Computed values

formula  space group  case  theory  calculated E_gap [eV]  measured
Ti-W-Mo-Co compound TiWMoCo  Imm2  +0.5% axial strain in the [010] direction  r²SCAN  0.0  -
RhCo4Ga5  P4/mmm  -  r²SCAN  0.0  -
CrFCl₂  Immm  -  HSE  3.4  -
Au7In2Ga2  C2/m  -1.5% biaxial strain in the (001) plane, other dimensions held  HSE  0.0  -
tungsten platinum nickel silicide (WPtNi₄Si₆)  P4mm  -  HSEsol  0.0  -
C₁₀Br₈  P2₁/c  -  HSE06+D3(BJ)  2.7  -
Sc2V2SiGe  I4mm  -  r²SCAN  0.0  -
LiAg₃C₄N₄S₄  P1  -  HSE  4.1  -
Hf  R3̄m  -  r2SCAN+rVV10  0.0  Hf (P63/mmc): band gap = 0 eV (a metal, no gap)
HfSeI2  R3m  -  vdW-DF2  1.5  -
Pb₂CaNP  P4/mmm  in the unit cell of Pb₂CaNAs  HSE  0.0  -
Hg₆TeS₃Se₂  -  two-dimensional structure, +2.4% in-plane biaxial strain  r²SCAN  0.7  -
La2Cu2Au3  C2/m  -  TASK  0.0  -
Ga₅InP₄Sb₂  Pmm2  -  TM  0.4  -
Ge₃Se  Cmcm  -  HISS  0.0  -
Mg₄La₄N₄SO₃  Cm  -  PBEsol+D3  0.8  -
lithium copper nitride (LiCuN)  Pmn2₁  -  r²SCAN  0.0  -
MnAgCuAl  F-43m  -  vdW-DF-cx  0.0  -
barium uranium lead oxide (Ba₂UPbO₆)  Fm3̄m  -  r²SCAN  1.2  -
AuGaSeTe  R3m  -  HISS+SOC  0.0  -
hcp Al  P6₃/mmc  applied [0001]–[112̄0] shear of +5.4%  HSEsol  0.0  unstrained Al (phase not stated): band gap = 0 eV (a metal, no gap)
PtS₂Cl₆  P1̄  4 GPa  B3PW91  3.3  -
vanadium molybdenum oxide (V₂MoO₈)  Cmm2  (010) in-plane biaxial strain of +2%, no out-of-plane cell relaxation  HSE  2.1  -
Co-Zn compound CoZn₁₃  C2/m  -  TASK  0.0  -
yttrium nickel cadmium nitride (Y₃Ni₃Cd₂N₂)  R3̄m  -  HSE  0.0  -
zhangpeishanite (BaFCl)  -  -  HSEsol  6.7  -
Zr₃SSe₃Te₂  P3m1  (0001)-plane biaxial strain: -1.2%  vdW-DF-cx  0.0  -
Cr3Ge  Fm-3m  +1% biaxial strain in the (111) plane, other dimensions held  LDA  0.0  unstrained Cr3Ge (A15, Pm-3n): band gap = 0 eV (a metal, no gap)
BaPbHf2O6  Pmm2  +6.75% shear strain between [001] and [010]  r²SCAN  4.1  -
MnPd2Ag  P4/mmm  at 16 GPa  PBEsol+DMFT  0.0  -
MoCu  R-3m  -  HISS  0.0  -
SrPbSCl₂  P2/m  -  HSE  3.0  -